Computed values

Q: What does PBEsol+DMFT give for KNi2Se2 (I4/mmm)?
A: The calculated band gap is 0.00 eV.
When it is measured, the band gap is 0 eV (a metal, no gap).

Task: estimate the DFT (PBEsol) result for La3LuCo2Sn5 (Cm).
Answer: calculated band gap 0.00 eV